Q: What does r2SCAN+U give for orthorhombic KTiF$_{3}$ [Pnma]?
A: The mean atomic volume is 15 A^3/atom.

Q: What does r2SCAN+rVV10 give for monoclinic NaLi$_{2}$WO$_{3}$F$_{3}$ [P2$_{1}$/m]?
A: The mean atomic volume is 11 A^3/atom.

Task: estimate the PBE result for Cu2SiSe3 [Cc].
Answer: mean atomic volume 21 A^3/atom

Q: What does r2SCAN give for trigonal RbLiOs$_{2}$O$_{6}$ [P$\bar{3}$1m]?
A: The mean atomic volume is 16 A^3/atom.

Task: estimate the r2SCAN+U result for La3DyFe4O12 [Pm].
Answer: mean atomic volume 12 A^3/atom

Q: What does r2SCAN+rVV10 give for rhombohedral CsK$_{2}$Au$_{3}$Sb$_{2}$ [R$\bar{3}$m]?
A: The mean atomic volume is 31 A^3/atom.

Q: What does HSEsol give for tetragonal Na$_{2}$CdGeSe$_{4}$ [I$\bar{4}$]?
A: The mean atomic volume is 28 A^3/atom.

Q: What does r2SCAN+rVV10 give for trigonal SrMnO$_{2}$ [P3$_{1}$21]?
A: The mean atomic volume is 15 A^3/atom.

Task: estimate the r2SCAN+U result for trigonal strontium hexafluorotitanate [P$\bar{3}$1c].
Answer: mean atomic volume 16 A^3/atom

Q: What does r2SCAN+rVV10 give for rhombohedral CsLuZn$_{3}$Se$_{5}$ [R3m]?
A: The mean atomic volume is 26 A^3/atom.

Q: What does r2SCAN+rVV10 give for orthorhombic mercury(II) bromide iodide [Cmc2$_{1}$]?
A: The mean atomic volume is 36 A^3/atom.

Q: What does r2SCAN give for LiSrVO4 [P21/c]?
A: The mean atomic volume is 14 A^3/atom.

Q: What does r2SCAN+rVV10 give for CsAuCl3 [P-421c]?
A: The mean atomic volume is 34 A^3/atom.
Experiment gives CsAuCl3 (Fm-3m) a volume of 28.61 Å³/atom (diffraction).

Q: What does HSE06 give for rhombohedral Cs$_{2}$PbSnI$_{6}$ [R3]?
A: The mean atomic volume is 54 A^3/atom.

Task: estimate the HSEsol result for rhombohedral NaTlSe$_{2}$ [R$\bar{3}$m].
Answer: mean atomic volume 25 A^3/atom

Q: What does r2SCAN give for AgAs2CuNa4 [C2/m, #12]?
A: The mean atomic volume is 22 A^3/atom.

Task: estimate the r2SCAN result for tetragonal ThNiP [I4$_{1}$md].
Answer: mean atomic volume 18 A^3/atom

Q: What does r2SCAN give for orthorhombic VCr$_{2}$C$_{2}$ [Cmcm]?
A: The mean atomic volume is 10 A^3/atom.
Experimentally, it has a volume of 9.27 Å³/atom (diffraction).

Task: estimate the r2SCAN result for LiYbSb [F-43m].
Answer: mean atomic volume 24 A^3/atom

Task: estimate the PBE result for hexagonal La$_{3}$Y$_{4}$Pd$_{3}$ [P6$_{3}$mc].
Answer: mean atomic volume 29 A^3/atom

Task: estimate the PBE result for vacancy-ordered double perovskite cesium hexachloropalladate(IV) [Fm$\bar{3}$m].
Answer: mean atomic volume 33 A^3/atom

Task: estimate the r2SCAN result for tetragonal La$_{3}$Ce$_{4}$Th$_{4}$ [I4/mmm].
Answer: mean atomic volume 31 A^3/atom

Task: estimate the r2SCAN+rVV10 result for orthorhombic SrLaTaO$_{5}$ [Cmc2$_{1}$].
Answer: mean atomic volume 14 A^3/atom

Task: estimate the PBEsol result for orthorhombic Y$_{2}$CuO$_{4}$ [Cmce].
Answer: mean atomic volume 12 A^3/atom

Task: estimate the r2SCAN result for trigonal Na$_{5}$LiO$_{3}$ [P$\bar{3}$m1].
Answer: mean atomic volume 13 A^3/atom

Q: What does r2SCAN+rVV10 give for Na2MnSnTe4 [C2]?
A: The mean atomic volume is 32 A^3/atom.

Q: What does r2SCAN+U+rVV10 give for triclinic Ca$_{2}$Co$_{3}$O$_{8}$ [P$\bar{1}$]?
A: The mean atomic volume is 11 A^3/atom.

Q: What does r2SCAN give for BaCo4Ge4 [I4/m] (no spin)?
A: The mean atomic volume is 16 A^3/atom.

Q: What does r2SCAN+rVV10 give for monoclinic cesium hexachlorobismuthate(III) [P2$_{1}$/c]?
A: The mean atomic volume is 38 A^3/atom.
When Cs3BiCl6 (C2/c) is measured, the volume is 36.04 Å³/atom (diffraction).

Task: estimate the r2SCAN result for hexagonal Mn$_{3}$SeS$_{2}$ [P$\bar{6}$2m].
Answer: mean atomic volume 18 A^3/atom

Task: estimate the r2SCAN result for tetragonal LaPtSi [I4$_{1}$md].
Answer: mean atomic volume 22 A^3/atom

Task: estimate the r2SCANh result for monoclinic NaAlS$_{2}$ [C2].
Answer: mean atomic volume 20 A^3/atom